First-principles data

## hexagonal Ga<sub>2</sub>CO in P-6m2, No. 187
DFT-LDA results
remark: without LO-TO splitting
highest Γ-point phonon frequency: 545 cm^-1

## orthorhombic ordered Ta<sub>0.5</sub>Nb<sub>0.5</sub>Al<sub>3</sub> in Cmmm, No. 65, -1.5% (010) biaxial strain
GGA-PBEsol results
remark: without LO-TO splitting
highest Γ-point phonon frequency: 421 cm^-1

## CdTe
MS2 results
remark: without LO-TO splitting
highest Γ-point phonon frequency: 138 cm^-1
experiment: highest zone-centre phonon = 141 cm⁻¹ (Raman scattering)

## orthorhombic Zr<sub>2</sub>HfSiO<sub>8</sub> in C222, No. 21
MACE-MPA-0+D3(BJ) (machine-learned potential) results
remark: without LO-TO splitting
highest Γ-point phonon frequency: 813 cm^-1

## monoclinic InCu<sub>2</sub>LaO<sub>4</sub> in C2/m, No. 12
SevenNet-0 (machine-learned potential) results
remark: without LO-TO splitting
highest Γ-point phonon frequency: 648 cm^-1

## tetragonal NbSrO<sub>2</sub>Te in P4/mmm, No. 123
MACE-MPA-0 (machine-learned potential) results
remark: without LO-TO splitting
highest Γ-point phonon frequency: 286 cm^-1

## BiYO2Te in I4mm
PBE+D3(BJ) results
remark: without LO-TO splitting
highest Γ-point phonon frequency: 463 cm^-1

## In2Si2O7 in C2/m
GGA-PBE results
remark: without LO-TO splitting
highest Γ-point phonon frequency: 1102 cm^-1
experiment: highest zone-centre phonon = 1175 cm⁻¹ (infrared spectroscopy)

## wurtzite InSb, -2% (0001) biaxial strain
AM05 results
remark: without LO-TO splitting
highest Γ-point phonon frequency: 185 cm^-1
experiment: unstrained InSb (F-43m): highest zone-centre phonon = 184.8 cm⁻¹

## cubic TiSiO<sub>4</sub> in F-43m, No. 216
GGA-PBEsol results
remark: without LO-TO splitting
highest Γ-point phonon frequency: 1073 cm^-1

## monoclinic PdBr<sub>2</sub> in C2/c, No. 15
PBE+D3(BJ) results
remark: without LO-TO splitting
highest Γ-point phonon frequency: 260 cm^-1

## orthorhombic ordered Hf<sub>0.25</sub>Zr<sub>0.5</sub>Ti<sub>0.25</sub>N in Pmm2, No. 25
PET-MAD-S 1.6 (machine-learned potential) results
remark: without LO-TO splitting
highest Γ-point phonon frequency: 663 cm^-1

## rhombohedral ordered Sc<sub>0.5</sub>Al<sub>0.5</sub>N in R3m, No. 160
GGA-PBEsol results
remark: without LO-TO splitting
highest Γ-point phonon frequency: 687 cm^-1

## wurtzite CdS in P6<sub>3</sub>mc, No. 186, uniaxial [11-20] strain of +2%
MACE-MPA-0+D3(BJ) (machine-learned potential) results
remark: without LO-TO splitting
highest Γ-point phonon frequency: 289 cm^-1
experiment: CdS (F-43m): highest zone-centre phonon = 246 cm⁻¹ (film, 4.1 nm, 100 K, in situ resonant Raman)

## BaAg2Al in R-3m
PET-OMat-S (machine-learned potential) results
remark: without LO-TO splitting
highest Γ-point phonon frequency: 229 cm^-1

## Ti2TaNbW4 in P2/m
GGA-PBEsol results
remark: without LO-TO splitting
highest Γ-point phonon frequency: 271 cm^-1

## Ru
EAM (force field) results
remark: without LO-TO splitting
highest Γ-point phonon frequency: 318 cm^-1

## α-Ga2O3 in R-3c, -2% biaxial strain in the (0001) plane
PET-OMat-S (machine-learned potential) results
remark: without LO-TO splitting
highest Γ-point phonon frequency: 663 cm^-1
experiment: Ga2O3 (corundum, R-3c): highest zone-centre phonon = 686.7 cm⁻¹ (film, Raman scattering)

## tetragonal ordered GeZr<sub>0.5</sub>Ti<sub>0.5</sub>O<sub>3</sub> in I4mm, No. 107
MACE-MPA-0 (machine-learned potential) results
remark: without LO-TO splitting
highest Γ-point phonon frequency: 845 cm^-1

## cubic WO<sub>3</sub>
GGA-PBEsol results
remark: without LO-TO splitting
highest Γ-point phonon frequency: 584 cm^-1

## tetragonal LaSm in P4/mmm, No. 123
SevenNet-0 (machine-learned potential) results
remark: without LO-TO splitting
highest Γ-point phonon frequency: 67 cm^-1

## tetragonal ZnCu<sub>2</sub>O<sub>4</sub> in I4<sub>1</sub>/amd, No. 141
GGA-PBEsol results
remark: without LO-TO splitting
highest Γ-point phonon frequency: 678 cm^-1

## trigonal BaSi<sub>2</sub> in P-3m1, No. 164, cell parameters taken from CaSi<sub>2</sub>
WC results
remark: without LO-TO splitting
highest Γ-point phonon frequency: 523 cm^-1
experiment: BaSi2 (orthorhombic, Pnma): highest zone-centre phonon = 486 cm⁻¹ (film, Raman microscopy)

## hexagonal Sn<sub>2</sub>SbI in P-6m2, No. 187
r2SCAN meta-GGA results
remark: without LO-TO splitting
highest Γ-point phonon frequency: 142 cm^-1